Calculated properties

Experiment gives AgAlSe2 (I-42d) a band gap of 2.55 eV. HSEsol predicts that silver aluminum selenide (space group Pmn21) has a theoretical bandgap of 0.66 eV.
HSE06 gives SbGaF6 (space group R-3) (in the SbAlF6 lattice) (remark: without LO-TO splitting) a top zone-centre optical mode of 595 cm⁻¹.
vdW-DF2 gives CaNa2SbH (space group P4/mmm) (remark: without LO-TO splitting) a top zone-centre optical mode of 737 cm⁻¹.
r²SCAN predicts that Cd2PbSe3 (space group Imm2) has a heat of formation of -0.64 eV atom⁻¹.
r²SCAN gives yttrium niobate (space group I41/amd) an electron effective mass m* of 1.03 m_0.
PBEsol gives Zn4Au (space group I4/mmm) an atomic volume of 14.8 Å³/atom.
When GaN (P63mc) at ambient pressure is measured, the Poisson's ratio is 0.183 (298 K), the longitudinal speed of sound is 7.799 km/s (single crystal, average of measured single-crystal elastic constants), the transverse speed of sound is 4.44 km/s (from the single-crystal elastic constants) and the Debye temperature is 600 K (298 K). r²SCAN predicts that zinc-blende GaN (space group F-43m) (at 3 GPa) has a Poisson's ratio (Voigt–Reuss–Hill average) of 0.270, a longitudinal wave speed cL in a polycrystal of 7.640 km/s, a speed of sound (shear waves, polycrystal) of 4.286 km/s and a Debye temperature derived from elastic moduli of 633.4 K.
PBEsol predicts that AlInSb2 (space group Cmmm) has a mass per unit volume of 6.203 g/cm3, an average nearest-neighbour interatomic distance of 2.838 Å, a lattice constant a of 5.944 Å, a lattice constant b of 8.497 Å, a c of 4.084 Å and an average Al-site bond length (6 nearest neighbors) of 2.853 Å.
B1WC gives MgZnPb2Br8 (space group C2/m) (-4.5% uniaxial strain along [010], other dimensions held) a theoretical Eg (direct) of 3.691 eV.
PBEsol gives InAgTi6 (space group Pm-3) a bulk elastic modulus of 124 GPa.
HSE12 predicts that PtIrWV (space group Pmmm) has a DOS within ~0.2 eV of EF of 0.317 states/eV per atom and an average Fermi velocity of 8.226 10⁵ m/s.
WC gives ZnCoHf (space group Cmcm) (uniaxially strained by +0.75% along [100]) a DOS within ~0.2 eV of EF of 0.542 states/eV per atom.